When InGa5B2As8 (R3m, rhombohedral) is calculated with r2SCAN, the a-axis lattice constant is 3.900 Å, the unit cell dimension c is 77.16 Å, the density is 5.315 g/cc and the nearest-neighbor distance averaged over all atoms is 2.326 Å. We ran PBEsol on CoIr3Sb4Te4 (R3, rhombohedral) ((0001) biaxial strain, ε = +1.2%) and found that its cell volume per atom is 21.6 Å^3/atom. When CdSc4P4S (R3m) is calculated with PBEsol, the B0 is 65 GPa. We ran r2SCAN on LaPtCu2 (R3m, rhombohedral) (constrained to the LaNiCu2 lattice) (remark: without LO-TO splitting) and found that its highest phonon wavenumber at q = 0 (without LO–TO splitting) is 255 cm-1. When In4AlSb3As2 (Imm2, orthorhombic) is calculated with r2SCAN, the calculated VBM–CBM gap is 0.20 eV. We ran r²SCAN+rVV10 on PtSnSeS2 (C2/m, monoclinic) and found that its cell volume per atom is 24.6 Å^3/atom. We ran B1WC on beta-Al2TiO5 (Cmcm, orthorhombic) (uniaxial [010] strain of +1.2%) and found that its calculated VBM–CBM gap is 4.56 eV. We ran MS2 on InTaSe4 (P2/c) (-1% uniaxial strain along [100]) and found that its electronic density of states near the Fermi level (within about 0.4 eV) is 0.162 states/eV per atom. When InAl2P2Bi (Cm) is calculated with PET-OMAD-S (machine-learned potential) (remark: without LO-TO splitting), the highest phonon wavenumber at q = 0 (without LO–TO splitting) is 428 cm-1. When rhombohedral perovskite KNbO3 (uniaxial [1-100] strain of -0.75%) is calculated with r2SCAN (remark: without LO-TO splitting), the highest phonon wavenumber at q = 0 (without LO–TO splitting) is 602 cm-1. In the lab, unstrained KNbO3 (R3m) shows a highest zone-centre phonon of 600 cm⁻¹ (A1(TO) frequency). We ran TPSS on Al3P2Sb (P3m1, trigonal) (uniaxial [11-20] strain of -1.6%) and found that its strain energy Es is 2.104 meV per atom and its tension-positive uniaxial stress is -1.768 GPa. When Ba2NiAuAs2 (P-6m2, hexagonal) is calculated with PBEsol, the cell volume per atom is 25.1 Å^3/atom. When ordered Mg0.25Zn0.75O (P-43m, cubic) (6 GPa) is calculated with PET-MAD-S 1.6+D3(BJ) (machine-learned potential), the Tr(κL)/3 at 300 K is 35.19 W m⁻¹ K⁻¹ and the mean κ_lat of the monoisotopic crystal at T = 300 K is 39.10 W m⁻¹ K⁻¹. We ran r2SCAN on K2ScInI4Br2 (P-1, triclinic) (remark: without LO-TO splitting) and found that its highest phonon wavenumber at q = 0 (without LO–TO splitting) is 242 cm-1. We ran PBEsol on chalcopyrite BeSiAs2 (I-42d, tetragonal) and found that its calculated minimum direct band gap is 0.897 eV. When CsKMg2As2 (P4mm, tetragonal) is calculated with LDA, the cell volume per atom is 27.4 Å^3/atom. We ran r²SCAN+SOC on Ca4Ir2InGaN2 (I4/mmm, tetragonal) and found that its cell volume per atom is 19.4 Å^3/atom. When ordered Mg0.25Zn0.75S (P-43m, cubic) (-4.5% biaxial strain parallel to (001), zero out-of-plane strain) is calculated with GW (G0W0@r²SCAN), the calculated minimum direct band gap is 4.265 eV. When Mg0.25Zn0.75S (alloy, P63mc) is measured, the band gap is 3.95 eV (film, 300 K, optical transmission). When LiRhPdZn (F-43m) is calculated with PET-OMAD-S (machine-learned potential) (remark: without LO-TO splitting), the highest phonon wavenumber at q = 0 (without LO–TO splitting) is 410 cm-1. We ran PBEsol on ZrS (P4/nmm, tetragonal) ((110) biaxial strain, ε = +0.8%) and found that its calculated VBM–CBM gap is 0.00 eV. As measured, unstrained ZrS (NaCl type, Fm-3m) has a band gap of 0 eV (a metal, no gap). When CuGaSeS (Cc, monoclinic) is calculated with PBEsol, the hole effective mass mh* harmonically averaged over directions is 0.228 m_e, the modulus of rigidity (Hill average) is 34.37 GPa, the Young's modulus E in the Hill approximation is 90.02 GPa, the highest Γ-point phonon frequency of the simulation cell is 336.8 cm-1, the formation energy referenced to the I-42d phases of CuGaSe2 and CuGaS2 is 4.049 meV per atom and the VRH Poisson's ratio is 0.310. We ran vdW-DF3-opt2 on CaBi (P63/mmc, hexagonal) and found that its electronic density of states near the Fermi level (within about 0.2 eV) is 0.354 states/eV per atom and its mean Fermi velocity ⟨vF⟩ is 7.503 10⁵ m/s. We ran rVV10 on VF2Cl2 (P2/c) (at 1.5 GPa) and found that its electronic density of states near the Fermi level (within about 0.2 eV) is 0.697 states/eV per atom, its spin polarisation near the Fermi level is 100 % and its maximum local spin moment is 0.854 μB. When SrPbP (P4/nmm) (at 1.5 GPa) is calculated with PET-MAD-S 1.6 (machine-learned potential), the minimum optical phonon frequency ω_min at the Γ point (imaginary modes negative) is 28.52 cm-1.